Formula; Space group; Case; Functional; Computed energy gap [eV]; measured
BiSbS3; P21/m; sheet, 1 layer; HSE06@PBE; 1.3; -
3R-moly disulfide; R3m; 2D sheet, 4 layers thick; DFT-LDA; 0.8; -
ordered W0.5Mo0.5Se2; Pmma; 2D sheet, 2 layers thick; HSE06@PBE; 1.6; W0.5Mo0.5Se2 (monolayer, P63/mmc): optical gap = 1.57 eV (monolayer, 300 K, photoluminescence)
gallium orthotantalate (110); I41/amd; slab thickness = 4.5 Å; HSE06@PBE; 4.2; bulk GaTaO4 (P2/c): band gap = 4.61 eV (powder, diffuse reflectance)